First-principles data

Calculations on HfN (P63/mmc) with LAK yield an average volume per atom of 11.8 A^3/atom. Measurements on HfN (Fm-3m) find a volume of 11.53 Å³/atom (diffraction).
With PBE+D3(BJ), we obtain for Hg3AsSe4I (P63mc) (sheared by +3.38% between the [1-100] and [11-20] axes) a calculated band gap of 1.11 eV. Measurements on Hg3AsSe4I (P63mc) find an optical gap of 2.13 eV (taken as an indirect gap, at an unstated temperature, from a Tauc plot of absorption, on a single crystal).
Calculations on TiSnS3Se (P3m1) with PBE+D3(BJ) yield a ρ of 4.434 g cm⁻³, a mean nearest-neighbour distance of 2.516 angstrom, a unit cell dimension a of 3.557 angstrom, a unit-cell edge length c of 11.68 angstrom and an average nearest-neighbor distance at the 6-coordinate Ti site of 2.508 angstrom.
With PBE, we obtain for a sheet of ZrSnTe4 (+0.8% biaxial strain in its plane) an E_vac − EF of 5.31 eV.
With LAK, we obtain for La2FeCoO6 (C2/m) a near-Fermi-level density of states (DOS, window half-width ≈ 0.4 eV) of 0.081 states/eV per atom, a DOS spin polarization near EF of 51.38 % and a maximum atom-resolved spin moment of 4.013 Bohr magnetons.
With PBE, we obtain for LiPbH3 (Pm-3m) (fixed LiBaH3 cell) a calculated band gap of 0.00 eV.
Calculations on WMo2 (P-3m1) (+2.4% uniaxial deformation along [0001]) with EAM (force field) (remark: without LO-TO splitting) yield an ω_max(Γ) of 255 1/cm.
With rev-vdW-DF2, we obtain for FeI2 (P-3m1) (+1% biaxial strain parallel to (0001)) a net magnetization of 0.00 μB/atom.
With PBE, we obtain for BiGa2N3 (P3m1) a ρ of 7.507 g cm⁻³, a mean nearest-neighbour distance of 2.068 angstrom, a unit cell dimension a of 3.331 angstrom, a unit-cell edge length c of 17.98 angstrom and an average nearest-neighbor distance at the 4-coordinate Bi site of 2.370 angstrom.
With r2SCAN, we obtain for TiSnSi2O8 (P3) (at 4 GPa) a unit cell dimension a of 5.024 angstrom, a unit-cell edge length c of 9.417 angstrom, a ρ of 2.830 g cm⁻³, a mean nearest-neighbour distance of 1.690 angstrom and an average nearest-neighbor distance at the 4-coordinate Ti site of 1.796 angstrom.
With PBE, we obtain for Zn5SSe3Te (Imm2) an electron effective mass of 0.10 m0.
Calculations on ordered Sn0.25Si0.75 (P-4m2) (fixed GeSi3 cell) with r2SCAN (remark: without LO-TO splitting) yield an ω_max(Γ) of 540 1/cm.
With SevenNet-0 (machine-learned potential), we obtain for CdPbSSe (R3m) a bulk modulus K of 57 GPa.
Calculations on GeGa4Te7 (P-3m1) (-2% uniaxial strain along [1-100]) with rev-vdW-DF2 yield a uniaxial tensile stress (negative in compression) of -0.646 GPa.
With PBE+D3(BJ), we obtain for AuScSTe (R3m) (fixed AuAlSTe cell) a mean nearest-neighbour distance of 2.505 angstrom and a first-shell ⟨d⟩ at the Sc site of 2.385 angstrom.
Calculations on a 2D sheet of ZrSnN2Cl2 with PBEsol yield a unit cell dimension a of 3.492 angstrom, a unit-cell edge length b of 6.345 angstrom, a mean nearest-neighbour distance of 2.304 angstrom, a distance between the outermost atomic planes of 6.420 angstrom, a d_min(N–first shell) of 2.087 angstrom and a longest N bond length in the first coordination shell of 2.307 angstrom.
Calculations on K6InAuS4 (R-3) with r2SCAN yield a calculated band gap of 0.90 eV.
With LDA, we obtain for NbWS3Se (P3m1) (+1.5% biaxial strain parallel to (0001)) a near-Fermi-level density of states (DOS, window half-width ≈ 0.2 eV) of 0.471 states/eV per atom.
With AM05, we obtain for Ta3FeS6 (P6322) (-1.5% uniaxial deformation along [0001]) a net magnetization of 0.01 μB/atom.
With PBE, we obtain for NaI (Pm-3m) a ρ of 3.707 g cm⁻³, a mean nearest-neighbour distance of 3.520 angstrom, a unit cell dimension a of 4.065 angstrom and an average nearest-neighbor distance at the 8-coordinate Na site of 3.520 angstrom. In the lab, NaI (Fm-3m) shows a density of 3.67 g/cm³.
Calculations on Ga5AlN6 (Cm) with PET-OMAD-S (machine-learned potential) yield a heat of formation of -0.76 eV per atom.
With PBE, we obtain for LaYAl2O6 (Imm2) a Debye temperature from elastic wave velocities of 625.0 K.
With PBEsol, we obtain for ScInO3 (P63/mmc) an average volume per atom of 12.8 A^3/atom.
Calculations on RbVCrO6 (Imma) (P = 4 GPa) with PET-OMat-S (machine-learned potential) yield an average volume per atom of 13.1 A^3/atom.